Computed values

According to PBEsol, MgSnSeO<sub>6</sub> (P312) (remark: without LO-TO splitting) has a highest Γ-point phonon frequency of 651 1/cm.
At the MACE-MPA-0 (machine-learned potential) level, copper aluminum diselenide (CuAlSe<sub>2</sub>) (P4<sub>2</sub>/m) (+2.25% biaxial strain in the (001) plane) (remark: without LO-TO splitting) shows a highest Γ-point phonon frequency of 395 1/cm.
At the HSE06 level, CoInSi (P2<sub>1</sub>/m) (remark: without LO-TO splitting) shows a highest Γ-point phonon frequency of 410 1/cm.
At the PBEsol level, ZnScSe<sub>2</sub> (R-3m) (remark: without LO-TO splitting) shows a highest Γ-point phonon frequency of 277 1/cm.
According to r²SCAN, shcherbinaite (vanadium(V) oxide) (+3% uniaxial strain along [010]) (remark: without LO-TO splitting) has a highest Γ-point phonon frequency of 1037 1/cm. In the lab, unstrained V2O5 (Pmmn) shows a highest zone-centre phonon of 992 cm⁻¹ (Raman spectroscopy).
At the PET-OMAD-S (machine-learned potential) level, Ba2LaNbO6 (I4/m) (remark: without LO-TO splitting) shows a highest Γ-point phonon frequency of 736 1/cm.
At the PET-MAD-S 1.6 (machine-learned potential) level, Ca<sub>3</sub>NP (P6<sub>3</sub>/mmc) (remark: without LO-TO splitting) shows a highest Γ-point phonon frequency of 673 1/cm.
At the PET-OMAD-S (machine-learned potential) level, IrRhZnGa (F-43m) (remark: without LO-TO splitting) shows a highest Γ-point phonon frequency of 220 1/cm.
At the optB88-vdW level, CdHgS<sub>2</sub> (P-4m2) (at 8 GPa) (remark: without LO-TO splitting) shows a highest Γ-point phonon frequency of 321 1/cm.
According to SevenNet-0 (machine-learned potential), BaZn<sub>2</sub>GeAl (I4mm) (remark: doubtful: it relaxed to a cell whose proportions differ from the given one's by over 8%; without LO-TO splitting) has a highest Γ-point phonon frequency of 242 1/cm.
According to r²SCAN, In2Ga2As3Sb (P3m1) (-1% biaxial strain in the (0001) plane) (remark: without LO-TO splitting) has a highest Γ-point phonon frequency of 252 1/cm.
According to PET-OMAD-S (machine-learned potential), zinc-blende gallium antimonide (at 3 GPa) (remark: without LO-TO splitting) has a highest Γ-point phonon frequency of 230 1/cm. When GaSb (zinc blende, F-43m) at ambient pressure is measured, the highest zone-centre phonon is 225.6 cm⁻¹ (Raman scattering).
At the PBEsol level, Mg<sub>2</sub>Zr<sub>2</sub>Li (I4/mmm) (remark: without LO-TO splitting) shows a highest Γ-point phonon frequency of 394 1/cm.
At the r²SCAN+D3(BJ) level, BiIn2SbTe6 (Cm) (remark: without LO-TO splitting) shows a highest Γ-point phonon frequency of 169 1/cm.
At the SOGGA11 level, zirconium monotelluride (ZrTe) (I4<sub>1</sub>md) (remark: without LO-TO splitting) shows a highest Γ-point phonon frequency of 197 1/cm.
At the SevenNet-l3i5 (machine-learned potential) level, Ge2STe (Cm) (+1% biaxial strain in the (100) plane) (remark: doubtful: it relaxed to a cell whose proportions differ from the given one's by over 8%; without LO-TO splitting) shows a highest Γ-point phonon frequency of 211 1/cm.